DFT results

Ti4AgAl5 in P4/mmm, (110) surface, 6.0 Å film / DFT-PBEsol / mean density of states in a window of roughly ±0.2 eV centred on EF: 1.051 states/eV per atom
La3Ag3In in P-1 / DFT (r2SCAN) / cell length a: 4.620 Å / unit-cell edge length b: 6.090 Å / c: 15.31 Å / mass density: 7.210 g/cc / nearest-neighbor distance averaged over all atoms: 2.984 Å / shortest interatomic distance d_min: 2.767 Å
FrPbCO3F in P-6m2 / hybrid DFT (HSE06) / CBM effective mass: 0.52 m0
VSnS4 in Imma, #74, (110) face, 9.8 Å film / DFT-PBEsol / mean density of states in a window of roughly ±0.2 eV centred on EF: 0.337 states/eV per atom / maximum spin magnetic moment on a single atom: 1.035 μB
YZn2Ga2 in P4/nmm, #129, neutral antisite Ga on the Zn sublattice (GaZn) (4-fold site), 30-atom cell, from the pure elements / r2SCAN+D3(BJ)-ATM / ΔEf: 0.00 eV
WSi2O6 in C2/c, #15, substitutional Nb impurity at the W site (NbW), 1 in 4 / hybrid DFT (HSE06) / theoretical largest spacing between adjacent energy levels near the Fermi level: 2.196 eV
BaSF in C2/m, #12 / DFT (r2SCAN) / formation energy from the elements: -2.96 eV/atom
SrAg4Ge2 in Cmmm, #65, (100) face, 11.0 Å film / HISS (remark: doubtful) / mean density of states in a window of roughly ±0.2 eV centred on EF: 0.300 states/eV per atom
Y3Sc3In2N8 in P2/m, #10 / DFT-PBEsol / theoretical largest spacing between adjacent energy levels near the Fermi level: 0.712 eV / theoretical gap between the highest occupied and lowest unoccupied levels: 0.712 eV
V2RuIrRh8 in C2/m, #12 / vdW-DF-cx / volume: 13.5 Å^3/atom
LiSrBi in P4/nmm, #129, (100) face, 9.6 Å film / DFT (r2SCAN) / E_vac − E_CBM: 2.72 eV
TaW3, (010)-oriented film, about 9 Å thick ({110} on the underlying cubic axes), with Ti for the outermost Ta / hybrid DFT (HSE06) / theoretical energy band gap: 0.00 eV
K2NaCdF6 in I4/m, #87 / DFT (r2SCAN) / cell length a: 5.984 Å / c: 8.732 Å
MgSn2HgTe4 in P2/m, #10, neutral vacancy on the Hg sublattice (VHg), 32-atom cell / DFT (r2SCAN) / mean density of states in a window of roughly ±0.4 eV centred on EF: 0.265 states/eV per atom
Sr2AgSn5 in I4mm, #107 / MS-PBEl / mean density of states in a window of roughly ±0.4 eV centred on EF: 0.405 states/eV per atom
CaRhIrSn2 in P4/nmm, (100) surface, 6.6 Å film / DFT (LDA) / work function Φ: 4.23 eV
TiMoSe4 in Cm, #8, neutral antisite Mo on the Ti sublattice (MoTi), 36-atom cell / DFT (r2SCAN) / mean density of states in a window of roughly ±0.4 eV centred on EF: 0.494 states/eV per atom
Ti2Au in I4/mmm, #139, (001) face, 5.6 Å film / PBEsol+DMFT / largest screened d-shell local moment in the paramagnetic phase: 0.892 μB / instantaneous d-shell moment (maximum over sites): 1.871 μB / quasiparticle mass enhancement: 1.751
open-framework Si (Si24) in Cmcm, Re substituting for Si (site 2 of 3), 1 in 36 / MS-B86bl / theoretical largest spacing between adjacent energy levels near the Fermi level: 0.300 eV / theoretical gap between the highest occupied and lowest unoccupied levels: 0.000 eV; vs observed: undoped Si (Cmcm): band gap 1.29 eV (powder, optical absorption edge)
Au5Cu2 in C2/c, #15, (001) face, 7.3 Å film / DFT (r2SCAN) / theoretical energy band gap: 0.00 eV
Cs2PdTe2 in Pbam, #55 / DFT-PBEsol / relative permittivity εr (electronic contribution, averaged over directions): 7.760 / n∞ (orientational average): 2.786
InAl6P4As3 in R3m, neutral P vacancy (site 1 of 4), 42-atom cell, from the pure elements / DFT (r2SCAN) / ΔEf: 4.66 eV
Fe5CoNi4, (110)-oriented film, about 8 Å thick ({310} on the underlying tetragonal axes) / hybrid DFT (HSE06) / theoretical energy band gap: 0.00 eV
Mg2CdZnO4 in I-42m, #121, (100) face, 11.8 Å film / DFT (r2SCAN) / IP: 6.25 eV